Q: What does r²SCAN give for tetragonal AgInTe2 (P-4m2)?
A: The G_VRH is 14.11 GPa, the Hill-averaged Young's modulus is 38.08 GPa, the E − E(I-42d) is 10.92 meV atom⁻¹, the ν_H is 0.349 and the longitudinal sound velocity v_l (polycrystalline) is 3.232 km/s.
In experiments on AgInTe2 (I-42d), the longitudinal speed of sound is 3.12 km/s (at room temperature, by ultrasonic pulse-echo, on a polycrystal).

Q: What does r²SCAN give for Sc3Se2S2 (C2/m) (remark: without LO-TO splitting)?
A: The highest-frequency Γ mode without LO–TO splitting is 316 cm-1.

Task: estimate the HSE06 result for monoclinic BaZnCd (C2/m).
Answer: electronic DOS in a window of about ±0.2 eV centered on the Fermi energy 0.492 states/eV per atom

Q: What does PET-OMAD-S (machine-learned potential) give for MnP-type IrSi (Pnma)?
A: The min. optical phonon freq. at Γ (imag. as negative) is 85.07 cm-1.

Task: estimate the r2SCAN+SOC result for tetragonal Y3ScAu4 (P4/mmm).
Answer: volume per atom 21.9 A^3/atom

Task: estimate the vdW-DF-cx+SOC result for VFe2Rh (I4/mmm) (remark: doubtful).
Answer: magnetic moment 0.45 Bohr magnetons per atom

Q: What does Hartree-Fock give for Ag2CdGeSeTe3 (Cm) (-1% uniaxial strain along [100])?
A: The calculated energy gap is 6.11 eV.

Q: What does r²SCAN give for B33 NiTi (Cmcm) (-1.5% biaxial strain in the (001) plane) (remark: without LO-TO splitting)?
A: The highest-frequency Γ mode without LO–TO splitting is 264 cm-1.

Q: What does PBEsol give for rhombohedral Sr2BiSbO6 (R-3)?
A: The Debye temperature (elastic) is 337.8 K.

Q: What does PET-OMAD-S (machine-learned potential) give for trigonal TiNbAu (P-3m1)?
A: The elastic modulus C44 is 48.48 GPa, the ν_H is 0.385, the longitudinal sound velocity v_l (polycrystalline) is 4.271 km/s, the v_t (polycrystal) is 1.850 km/s and the Debye temperature (elastic) is 244.3 K.

Q: What does PBEsol give for RaAu2I6 (I4/mmm)?
A: The min. optical phonon freq. at Γ (imag. as negative) is 31.83 cm-1.

Task: estimate the PBEsol result for RbLiZnTe2 (P3m1).
Answer: volume per atom 29.9 A^3/atom

Task: estimate the r2SCAN+rVV10 result for β-ZrMo2O8 (-0.75% uniaxial strain along [001]).
Answer: energy relative to the unstrained structure 0.361 meV atom⁻¹ and σ (uniaxial, tension positive) -1.203 GPa

Q: What does PET-OMat-S (machine-learned potential) give for perovskite LiNiH3?
A: The bulk elastic modulus is 95 GPa.

Task: estimate the vdW-DF-cx result for tetragonal AlB4N5 (I-4m2) (remark: doubtful).
Answer: hole effective mass (harmonic mean over directions) 0.962 m_e

Q: What does PET-OMat-S (machine-learned potential) give for CaMgAgY (F-43m) (+1.2% uniaxial strain along [110]) (remark: without LO-TO splitting)?
A: The highest-frequency Γ mode without LO–TO splitting is 218 cm-1.